Simulation summary

With DFT-r2SCAN, we obtain for RbC4O3N2H4Br [No. 14] an elongation of the equilibrium morphology of 1.159, an equilibrium morphology flatness of 1.67, a Wulff area fraction of the main facet family of 27 %, a mean specific surface energy of the Wulff polyhedron of 0.14 J/m², a formation energy E_f of 5 nm NPs of -0.752 eV atom⁻¹ and an ECS sphericity of 0.86.
With r2SCAN+rVV10, we obtain for the (0001) surface of Mg2TeBr2 [R-3m] an electron affinity at the semilocal level of 3.23 eV and a semilocal IP of 5.20 eV.
Calculations on the (100) facet of Mg2PSb3Sn2 [No. 5] with r2SCAN+rVV10 yield a γ_surf of 0.65 J/m².
Calculations on CaFe2I8 [No. 164] with DFT-r2SCAN yield a shear elastic modulus of 4 GPa and an E-modulus of 10 GPa.
Calculations on the (013) facet of Au3Ca3In [No. 62] with DFT-PBEsol yield an E_vac − EF of 3.37 eV.
Calculations on Ge6Tb4Zn5 [No. 36] with RPBE (remark: −0.54 eV on another face) yield a RPBE adsorption energy difference ΔE_H − ΔE_CH3 of -0.75 eV.
When Mo2O8Zr (C2/c) is measured, the volume is 13.00 Å³/atom (diffraction). With r2SCANh, we obtain for monoclinic Mo2O8Zr [No. 15] an atomic volume of 13.0 Å3/atom.
With DFT-r2SCAN, we obtain for Mg7Tm [No. 139] a compression modulus of 41 GPa.
With DFT-r2SCAN, we obtain for LaRuGa2 [Pnma] an enthalpy of formation of -0.64 eV atom⁻¹.
With HSEsol, we obtain for K2BiCl5 [Pnma] a calculated band-gap energy of 4.38 eV.
With DFT-r2SCAN, we obtain for Ag2AlSc [No. 225] a net magnetization of 0.00 μ_B/atom.
Calculations on IrZnZr2 [No. 11] with DFT-r2SCAN yield a compression modulus of 136 GPa.
In experiments on MoO3 (Pnma), the volume is 12.69 Å³/atom (diffraction). With r2SCAN+U, we obtain for MoO3 [No. 40] an atomic volume of 15.9 Å3/atom.
Calculations on the (11-20) surface of HfRe2 [P63/mmc] with DFT-r2SCAN yield an E_vac − EF of 4.37 eV.
With r2SCAN+rVV10, we obtain for Ba2Ge2Te5 [No. 33] a shear elastic modulus of 18 GPa and an E-modulus of 44 GPa.
With DFT-r2SCAN, we obtain for AgErPb [No. 216] (remark: 4f moments left out) a net magnetization of 0.00 μ_B/atom.